DFT results

Q: What does HSE06+D3 give for BeTe (Pnma)?
A: The volume is 21.8 Å³ per atom.

Task: estimate the r2SCAN+rVV10 result for Ba5Bi3O (I4/mcm).
Answer: volume 38.3 Å³ per atom

Q: What does r2SCAN+rVV10 give for LiSiSe2 (P2/c)?
A: The volume is 22.0 Å³ per atom.

Task: estimate the r2SCAN meta-GGA result for MoPt2-type WPt2.
Answer: volume 15.2 Å³ per atom

Task: estimate the HSE06 hybrid DFT result for AgCu2AsS4 (I-42m).
Answer: volume 19.8 Å³ per atom

Task: estimate the r2SCAN+rVV10 result for CsHS4 (P1).
Answer: volume 25.7 Å³ per atom

Task: estimate the r2SCAN meta-GGA result for LaZrO3 (Pnma).
Answer: volume 14.1 Å³ per atom

Task: estimate the r2SCAN meta-GGA result for CoNi5RuPt5 (Pmmm).
Answer: volume 13.1 Å³ per atom

Q: What does GGA-PBEsol give for Ti3Al6Ge (Cmmm)?
A: The volume is 15.7 Å³ per atom.

Task: estimate the r2SCAN+rVV10 result for malayaite (CaSnSiO5).
Answer: volume 12.1 Å³ per atom
Experiment gives CaSnSiO5 (C2/c) a volume of 12.17 Å³/atom (diffraction).

Q: What does r2SCAN meta-GGA give for Cu2CdGeS4 (I-42m)?
A: The volume is 19.8 Å³ per atom.
Experiment gives Cu2CdGeS4 (Pmn21) a volume of 19.85 Å³/atom (diffraction).

Task: estimate the r2SCAN meta-GGA result for BaZnAlF7 (C2/c).
Answer: volume 12.6 Å³ per atom

Q: What does r2SCAN meta-GGA give for Zr2Ta4Ni6Al (R-3m)?
A: The volume is 14.4 Å³ per atom.

Q: What does r2SCAN meta-GGA give for Co9Ga8Sb2 (P4/mmm)?
A: The volume is 13.5 Å³ per atom.

Task: estimate the r2SCAN meta-GGA result for CaNiSi (Pnma).
Answer: volume 16.9 Å³ per atom

Q: What does r2SCAN meta-GGA give for HgZnGa3As3Se2 (Cc)?
A: The volume is 23.9 Å³ per atom.

Q: What does r2SCAN+D4 give for GaAl2Se3 (P-3)?
A: The volume is 25.1 Å³ per atom.

Task: estimate the r2SCAN+rVV10 result for HgBe2Te3 (Cc).
Answer: volume 25.8 Å³ per atom

Task: estimate the r2SCAN meta-GGA result for Nb3Pd2Pt6Au (C2/m).
Answer: volume 15.8 Å³ per atom

Task: estimate the r2SCAN+rVV10 result for yttrium(III) selenide (Pnma).
Answer: volume 24.4 Å³ per atom

Task: estimate the r2SCAN meta-GGA result for B2 HfNi (Pm-3m).
Answer: volume 15.7 Å³ per atom

Q: What does r2SCAN meta-GGA give for ordered Hf0.5Zr0.5TaN3 (Amm2)?
A: The volume is 11.1 Å³ per atom.

Task: estimate the r2SCAN+rVV10 result for yttrium metaborate (C2/c).
Answer: volume 9.5 Å³ per atom

Task: estimate the r2SCAN meta-GGA result for K5Ti3ON5 (Ima2).
Answer: volume 18.8 Å³ per atom